Simulation summary

Formula  Space group  Case  Theory  Remark  Result  observed
NaSrTlCl6  P312  -  HSE06+BSE  -  electron–hole binding energy of the lowest direct excitonic state 1.465 eV; energy of the lowest optically active exciton 2.273 eV  -
Ni3 V2  I4/mmm  -  DFT-LDA  -  electronic density of states near the Fermi level (within about 0.2 eV) 0.968 states/eV per atom  -
Mg2 Ti1  P6/mmm  -  DFT (PBEsol)  -  electronic density of states near the Fermi level (within about 0.2 eV) 1.296 states/eV per atom; Fermi-surface average of v_F 2.225 10⁵ m/s; VRH shear modulus G 31.75 GPa; Young's modulus (Voigt–Reuss–Hill average) 80.86 GPa; elastic tensor component C11 121.8 GPa; elastic tensor component C12 35.94 GPa  -
Br1 Cl2 O1 Sb1  C2/m  -  DFT-LDA  doubtful: it includes the strain energy of another functional's geometry  E_f -0.96 eV/atom  -
ZrSiO4 (zirconium orthosilicate)  I4_1/amd  +4.5% biaxial strain in (110), no Poisson relaxation  SevenNet-l3i5 (machine-learned potential)  -  strain-induced change in total energy 63.80 meV atom⁻¹; direction-averaged in-plane stress σ_ip (positive for tension) 18.38 GPa  -
Al2 As1 B4 P5  Cm  -  DFT (PBEsol)  doubtful: it relaxed to a cell whose proportions differ from the given one's by over 8%  average volume per atom 14.6 A^3/atom  -
MgIrZn2  P4/mmm  -  LDA+SOC  -  electronic density of states near the Fermi level (within about 0.2 eV) 0.408 states/eV per atom; Fermi-surface average of v_F 6.270 10⁵ m/s  -
In6S2Se2Te5  C2/m  -  rVV10  -  average volume per atom 29.4 A^3/atom  -
CdSe (cadmium selenide)  P4_2/mnm  -  SCAN  -  average volume per atom 30.1 A^3/atom  CdSe (P63mc): volume = 28.05 Å³/atom (diffraction)
Hg1 Pb3 Se2 Te2  R3m  -  OFR2  -  average volume per atom 29.5 A^3/atom  -
Al1 Au1 S2  C2/c  -  rev-vdW-DF2  -  directionally averaged hole effective mass (harmonic mean) 0.445 m_0  -
ordered CdSe0.6Te0.4  Imm2  -  r2SCAN meta-GGA  -  E_f -0.67 eV/atom  -
Ba1 N2 O2 Sr4  C2/m  -  MACE-MPA-0 (machine-learned potential)  without LO-TO splitting  highest optical phonon frequency at Γ 405 1/cm  -
InAlPSb  R3m  -  DFT (PBEsol)  -  average volume per atom 27.0 A^3/atom  -
GaAl3Sb3As  Pmm2  -1.5% biaxial strain in the (100) plane  WC  -  calculated min. direct gap 0.424 eV  -
Ba3 Mg1 Te4  Pm-3m  -  DFT (PBEsol)  -  average volume per atom 39.0 A^3/atom  -